Computed values

Crystal, Symmetry, Case, Method, Remark, Result, experiment
scheelite-type PbWO4, I41/a, -, BEEF-vdW, -, cell volume per atom 16.0 Å³ per atom, volume 14.89 Å³/atom (diffraction)
rock-salt YbS, "Fm-3m, #225", -, PBEsol, -, incompressibility 72 GPa, bulk modulus 72 GPa (298 K)
cubanite (CuFe2S3), Pnma, -, r²SCAN0, -, ΔE_f -0.79 eV per atom, -
defect chalcopyrite HgIn2Te4, I-4, on the r2SCAN+rVV10 structure, QSGW with the vertex, -, computed minimum vertical gap between the valence and conduction bands 1.51 eV, "band gap 0.86 eV (defect chalcopyrite, 298 K, structure assignment uncertain)"
NaNO₂, "Imm2, #44", -, revPBE, -, computed VBM–CBM gap 2.59 eV, "optical gap 3.22 eV (77 K, optical absorption onset)"
spinel CoCr₂O₄, "Fd-3m, #227", -, PBE+D3, D3 may have made this false, high-frequency dielectric constant 11.3, -
cadmium ferrite (CdFe₂O₄), -, -, BLYP, -, ΔE_f -1.24 eV per atom, formation enthalpy -1.5769 eV/atom (298 K)
Be₂C, "Fm-3m, #225", -, LAK, -, cell volume per atom 6.7 Å³ per atom, volume 6.77 Å³/atom (diffraction)
perovskite NdScO₃, -, crystal structure from r2SCAN with D4 dispersion, r2SCAN, -, high-frequency dielectric constant 4.53, -
GdAl2, Fd-3m, -, optB86b-vdW, -, G_iso 61.7 GPa; isotropic modulus of elasticity E 146 GPa; Poisson coefficient ν in the isotropic approximation 0.187; elastic stiffness coefficient c11 166 GPa; elastic stiffness coefficient c12 33.8 GPa; elastic stiffness coefficient c13 33.8 GPa, "C11 161 GPa, C12 34.92 GPa (4 K, measured elastic constants)"
CeIr₂, "Fd-3m, #227", -, vdW-DF2, -, spin moment per Ce atom 0.00 Bohr magnetons, -
B4 ZnO, -, -, BLYP, -, high-frequency dielectric constant 5.05, "electronic permittivity 3.73 (wurtzite, 300 K, square of refractive index)"
tetragonal Mn2B, I4/mcm, -, PBE+D3, -, spin moment per Mn atom 0.99 Bohr magnetons; spin moment per B atom 0.00 Bohr magnetons, -
perovskite KCoF₃, "Pm-3m, #221", -, PBE+U, -, static relative permittivity 8.8, static permittivity 7.01 (infrared reflectivity fit)
Nb2AlC MAX phase, P63/mmc, -, r2SCAN, -, G_iso 120 GPa; isotropic modulus of elasticity E 296 GPa; Poisson coefficient ν in the isotropic approximation 0.234; elastic stiffness coefficient c11 327 GPa; elastic stiffness coefficient c12 106 GPa; elastic stiffness coefficient c13 123 GPa, "shear modulus 117 GPa, Young's modulus 286 GPa (polycrystal, ultrasonic speeds of sound), Poisson's ratio 0.21 (polycrystal, ultrasonic speeds of sound)"
CaMg₂Bi₂, "P-3m1, #164", -, HSE06+D3, -, ΔE_f -0.69 eV per atom, -
B1 RbF, -, -, HSE06+D3, -, frequency of the q = 0 transverse optical mode 165 cm^-1, zone-centre TO phonon 155.9 cm⁻¹ (300 K)
CaNb2O6, Pbcn, -, PBEsol, -, computed minimum vertical gap between the valence and conduction bands 3.86 eV, -
Mn₃Sn, "P6₃/mmc, #194", -, "PET-OMat, Reuss's bound at 300 K, on a structure that the potential relaxed and DFT didn't", -, incompressibility 86 GPa, "bulk modulus 64.5 GPa (hexagonal kagome, antiferromagnetic, single crystal, 300 K, resonant ultrasound spectroscopy)"
BaCuTeF, "P4/nmm, #129", -, BEEF-vdW, -, ΔE_f -2.01 eV per atom, -
gamma-Sn₃N₄, -, -, BLYP, -, G_iso 88.8 GPa; isotropic modulus of elasticity E 219 GPa; Poisson coefficient ν in the isotropic approximation 0.233; elastic stiffness coefficient c11 215 GPa; elastic stiffness coefficient c12 97.8 GPa; elastic stiffness coefficient c13 97.8 GPa, "shear modulus 64 GPa (γ, spinel, nanoindentation)"
γ-Ge₃N₄, "Fd-3m, #227", -, PBE0, -, G_iso 186 GPa; isotropic modulus of elasticity E 451 GPa; Poisson coefficient ν in the isotropic approximation 0.212; elastic stiffness coefficient c11 421 GPa; elastic stiffness coefficient c12 180 GPa; elastic stiffness coefficient c13 180 GPa, "shear modulus 141 GPa (γ, spinel, nanoindentation)"
reedmergnerite (NaSi₃BO₈), -, -, AM05, -, "lattice parameter a 6.864 Å; cell parameter along the b axis 7.268 Å; c-axis length 7.509 Å; unit cell angle ∠(b, c) 114.75 °; beta 100.94 °; interaxial angle gamma 106.90 °", "a = 7.839, b = 12.373, c = 6.807 Å (triclinic feldspar, B ordered in T1o, single crystal, 300 K, C-1 setting, single-crystal X-ray diffraction, on the paper's own axes)"
EuZn₂P₂, "P-3m1, #164", -, PBEsol, -, ΔE_f -0.77 eV per atom, -
L21 Ni₂VGa, -, -, OFR2, -, ΔE_f -0.30 eV per atom, -
calcite-type CdCO₃, -, -, r²SCAN0, -, cell volume per atom 11.3 Å³ per atom, volume 11.39 Å³/atom (diffraction)
Hg₇InS₆Cl₅, "P-1, #2", -, BLYP, it relaxed far from the starting structure, computed VBM–CBM gap 1.22 eV, Hg7InS6Cl5 (triclinic): band gap 2.54 eV
Ni2Si, Pnma, -, r2SCAN, -, cell volume per atom 10.7 Å³ per atom, volume 10.87 Å³/atom (diffraction)
half-Heusler ZrNiSn, F-43m, -, PBE0, -, elastic stiffness coefficient c33 262 GPa; elastic stiffness coefficient c44 77.5 GPa; elastic stiffness coefficient c66 77.5 GPa, -
rock-salt SnTe, "Fm-3m, #225", cell and ions relaxed in r2SCAN+rVV10, HSE06, -, computed VBM–CBM gap 0.17 eV, "band gap 0.18 eV (NaCl type, 300 K)"
Na₂O, "Fm-3m, #225", -, r²SCAN+D3, -, cell volume per atom 13.5 Å³ per atom, volume 14.25 Å³/atom (diffraction)
Ca₂Fe₂O₅, "Pnma, #62", -, vdW-DF-cx, -, lattice parameter a 5.399 Å; cell parameter along the b axis 14.656 Å; c-axis length 5.530 Å, "a = 5.425, b = 14.769, c = 5.598 Å (diffraction, on the paper's own axes)"